DFT results

Sc2Se3 (C2/c) | DFT (r2SCAN) | C46 6.4 GPa
monoclinic YKGeSe₄ (P2₁, monoclinic) | r2SCAN+rVV10 | mean atomic volume 28.1 Å^3/atom
orthorhombic Al₃RuNb₁₂ (Pmmm, orthorhombic) | DFT (r2SCAN) | occupation n_4d per Nb atom 4.3 | EF-referenced center of mass of the occupied Nb 4d partial DOS -1.95 eV | occupation n_4d per Ru atom 7.2 | EF-referenced center of mass of the occupied Ru 4d partial DOS -2.72 eV | occupation n_3p per Al atom 2.2 | EF-referenced center of mass of the occupied Al 3p partial DOS -2.51 eV
NH4AlBP2O8(OH) (P21/c) | DFT (r2SCAN) | occupation n_2p per B atom 1.1 | normalized first moment of the occupied B 2p projected density of states about the VBM -6.59 eV | occupation n_3p per P atom 1.1 | normalized first moment of the occupied P 3p projected density of states about the VBM -5.40 eV | occupation n_2p per O atom 5.0 | normalized first moment of the occupied O 2p projected density of states about the VBM -3.10 eV
orthorhombic In₄Pd₂LaSr (Amm2, orthorhombic) | DFT (r2SCAN) | mean atomic volume 24.2 Å^3/atom
rhombohedral AlPd₆Ba₂As (R-3m, rhombohedral) | DFT (r2SCAN) | ΔEf -0.73 eV per atom
orthorhombic Cr₃C₂ (Pnma, orthorhombic) | DFT (r2SCAN) (remark: metallic, and in good metals electrons carry most of the heat) | K/μ 1.31 | speed of sound (longitudinal) 8.49 km/s | transverse sound velocity 5.22 km/s | average acoustic velocity 5.76 km/s | TD 827 K | minimum phonon thermal conductivity 2.4 W/(m·K)
olivine-type BeNa₂F₄ | DFT (r2SCAN) | mean atomic volume 12.3 Å^3/atom [measured: volume 12.49 Å³/atom (diffraction)]
orthorhombic K₂YbMoO₈P (Ibca, orthorhombic) | DFT (r2SCAN) | occupation n_4d per Mo atom 3.4 | normalized first moment of the occupied Mo 4d projected density of states about the VBM -3.92 eV | occupation n_3p per P atom 1.0 | normalized first moment of the occupied P 3p projected density of states about the VBM -4.89 eV | occupation n_2p per O atom 4.9 | normalized first moment of the occupied O 2p projected density of states about the VBM -2.38 eV
double perovskite WNiHoNaO₆ | r2SCAN+U | C11 244 GPa | C12 115 GPa | C13 98.2 GPa | C22 254 GPa | C23 104 GPa | C33 242 GPa
trigonal AmNiAtO₆ (P312, trigonal) | r2SCAN+U | absolute value of the spin moment μS at the Ni site (SOC included) 1.62 μB | absolute value of the spin moment μS at the Am site (SOC included) 4.11 μB | total spin mag. moment incl. SO coupling 5.86 μB per formula unit
Ca2PdZn6 (P-3m1) | DFT (r2SCAN) | maximum ρλ over the transport axes 16.1 ×10⁻¹⁶ Ω m²
orthorhombic SnAg₂RaS₄ (I222, orthorhombic) | r2SCAN with spin–orbit coupling | valence-band spin splitting Δv 1 meV | conduction-electron spin splitting 0.00 meV
cubic Ir₂MgSi (Fm-3m, cubic) | DFT (r2SCAN) | position of the reflectivity dip 480 nm | dip reflectance 41 %
Hf4GaC2Te (P-6m2) | DFT (r2SCAN) | hafnium 5d density of states at the Fermi energy per eV per hafnium atom 0.27 | gallium 4s density of states at the Fermi energy per eV per gallium atom 0.019 | gallium 4p density of states at the Fermi energy per eV per gallium atom 0.13 | carbon 2p density of states at the Fermi energy per eV per carbon atom 0.032 | tellurium 5s density of states at the Fermi energy per eV per tellurium atom 0.004 | tellurium 5p density of states at the Fermi energy per eV per tellurium atom 0.14
tetragonal NiLaBN (P4/nmm, tetragonal) | DFT (r2SCAN) (remark: metallic, and in good metals electrons carry most of the heat) | electronic contribution to the thermal conductivity (WF law, PBEsol, 300 K) 32 W/(m·K) | K/μ 2.59 | speed of sound (longitudinal) 5.80 km/s | transverse sound velocity 2.93 km/s | average acoustic velocity 3.28 km/s | TD 416 K | minimum phonon thermal conductivity 1.2 W/(m·K) [measured: Debye temperature 412 K (polycrystal, calorimetric, heat capacity)]
rhombohedral DyLiS₂ (R-3m, rhombohedral) | DFT (r2SCAN) (remark: 4f levels left out) | rate of change of the band gap with pressure -81.0 meV/GPa | calculated band-gap deformation potential dE_g/d ln V 4.10 eV | calculated volume deformation potential of the minimum direct band gap 2.51 eV | bulk modulus −V(∂P/∂V) 50.6 GPa
monoclinic Mo₂KO₂Cl₇ (C2/c, monoclinic) | r2SCAN+U+rVV10 | C11 25.5 GPa | C12 8.2 GPa | C13 11.2 GPa | C22 20.4 GPa | C23 12.5 GPa | C33 19.5 GPa
tetragonal Ag₃Mg₂Y (P4/mmm, tetragonal) | DFT (r2SCAN) | mean atomic volume 20.0 Å^3/atom
ZrFeCoAl (F-43m) | DFT (r2SCAN) | average volume of zirconium atoms by Bader partitioning 13.1 Å^3 | average volume of iron atoms by Bader partitioning 16.9 Å^3 | average volume of cobalt atoms by Bader partitioning 17.1 Å^3 | average volume of aluminum atoms by Bader partitioning 9.5 Å^3
rhombohedral Hf₄ScS₈ (R-3m, rhombohedral) | DFT (r2SCAN) | maximum ρλ over the transport axes 43.0 ×10⁻¹⁶ Ω m²
monoclinic BaPdS₂O₈ (C2/m, monoclinic) | DFT (r2SCAN) | C11 21.9 GPa | C12 17.9 GPa | C13 18.8 GPa | C22 158 GPa | C23 39.6 GPa | C33 51.0 GPa
orthorhombic Ta₂HfSb (Cmcm, orthorhombic) | DFT (r2SCAN) | abs. cross section per particle volume (small sphere in water, 400–700 nm) 13 μm²/μm³ | abs. cross section per particle volume (small sphere in water, 700–1350 nm) 4.9 μm²/μm³
trigonal GaPbTlF₆ (P312, trigonal) | r2SCAN shifted to the HSE06 gap | direct absorption onset at α = 1 μm⁻¹ 5.90 eV | calculated absorption onset energy minus bandgap 0.44 eV | direct absorption onset at α = 10 μm⁻¹ 5.92 eV | 589 nm absorption coefficient due to k-conserving transitions 0.00 per μm | η_max of an ideal 0.5 μm thick solar cell (direct transitions only) 0.0 %